Calculations on trigonal ordered GaP$_{0.5}$As$_{0.5}$ in P3m1, no. 156 with DFT-LDA yield a mean atomic volume of 20.8 Å3/atom.
Calculations on rock salt hafnium(III) nitride in Fm$\bar{3}$m, no. 225 with r2SCAN meta-GGA yield a mean atomic volume of 11.5 Å3/atom. Experimentally, HfN (Fm-3m) has a volume of 11.53 Å³/atom (diffraction).
With PET-OMat-S (machine-learned potential), we obtain for tetragonal Cl$_{4}$MgSr in P4/mmm, no. 123 a mean atomic volume of 25.2 Å3/atom.
With DFT (PBE), we obtain for CuPt-ordered Ga$_{0.5}$Al$_{0.5}$As in R3m, no. 160 a mean atomic volume of 23.6 Å3/atom.
Calculations on 211 MAX phase AlCNb$_{2}$ (at 3 GPa) with DFT (PBE) yield a mean atomic volume of 14.4 Å3/atom.
Calculations on hexagonal INNa$_{2}$ in P$\bar{6}$m2, no. 187 with PET-MAD-S 1.6 (machine-learned potential) yield a mean atomic volume of 25.0 Å3/atom.
Calculations on rock salt tantalum(IV) carbide in Fm$\bar{3}$m, no. 225 (+0.75% uniaxial strain along [111]) with PET-OMAD-S (machine-learned potential) yield a mean atomic volume of 11.0 Å3/atom. Experimentally, unstrained TaC (Fm-3m) has a volume of 11.04 Å³/atom (diffraction).
With r2SCAN meta-GGA, we obtain for rhombohedral Co$_{3}$NiSi$_{4}$ in R3, no. 146 (at 6 GPa) a mean atomic volume of 10.4 Å3/atom.
With DFT-LDA, we obtain for rhombohedral ordered In$_{0.5}$Ga$_{0.25}$Al$_{0.25}$P in R3m, no. 160 a mean atomic volume of 22.3 Å3/atom.
Calculations on tetragonal ordered ZnS$_{0.6}$Te$_{0.4}$ in I4/mmm, no. 139 with PET-OMat-S (machine-learned potential) yield a mean atomic volume of 20.5 Å3/atom.
With MACE-MPA-0 (machine-learned potential), we obtain for orthorhombic Al$_{2}$AsGaP$_{2}$ in Imm2, no. 44 a mean atomic volume of 21.6 Å3/atom.
With DFT (PBE), we obtain for Bi2CdS4 in I-42d (at 8 GPa) a mean atomic volume of 20.4 Å3/atom.
Calculations on TaSi5C3Ge3 in Cm with r2SCAN meta-GGA yield a mean atomic volume of 15.1 Å3/atom.
With WC, we obtain for Ni2AgInSb in P3m1 a mean atomic volume of 17.0 Å3/atom.
With DFT (PBEsol), we obtain for hexagonal LiS$_{3}$SeTeY$_{3}$ in P$\bar{6}$, no. 174 a mean atomic volume of 35.5 Å3/atom.
With DFT (PBE), we obtain for tetragonal ordered CdS$_{0.5}$Se$_{0.5}$ in P4/mmm, no. 123 a mean atomic volume of 22.1 Å3/atom.
With r2SCAN+D3(BJ)-ATM, we obtain for BiNbSi2 in P63mc a mean atomic volume of 26.5 Å3/atom.
Calculations on monoclinic N$_{6}$Nb$_{2}$TaV$_{3}$ in Pm, no. 6 (-2% uniaxial strain along [010]) with PET-OMat-S (machine-learned potential) yield a mean atomic volume of 9.8 Å3/atom.
Calculations on rhombohedral ordered Cd$_{0.4}$Zn$_{0.6}$S$_{0.6}$Se$_{0.4}$ in R3m, no. 160 (-1.5% uniaxial strain along [0001]) with MACE-MPA-0+D3(BJ) (machine-learned potential) yield a mean atomic volume of 22.9 Å3/atom.
With PET-OMat-S (machine-learned potential), we obtain for matlockite-type samarium oxide chloride a mean atomic volume of 18.2 Å3/atom. Experimentally, it has a volume of 17.76 Å³/atom (diffraction).
Calculations on orthorhombic Co$_{3}$Fe$_{2}$Ni in Pmm2, no. 25 with DFT (PBEsol) yield a mean atomic volume of 10.7 Å3/atom.
Calculations on SrTiO3 in R3m with MACE-MPA-0 (machine-learned potential) yield a mean atomic volume of 12.4 Å3/atom. Measurements on SrTiO3 (Pm-3m) find a volume of 11.91 Å³/atom (diffraction).
Calculations on MgCu2O4 in I41/a with WC yield a mean atomic volume of 9.7 Å3/atom.
Calculations on tetragonal F$_{8}$Mn$_{3}$Zn in P$\bar{4}$2m, no. 111 (+2.4% uniaxial strain along [001]) with DFT (PBEsol) yield a mean atomic volume of 11.6 Å3/atom.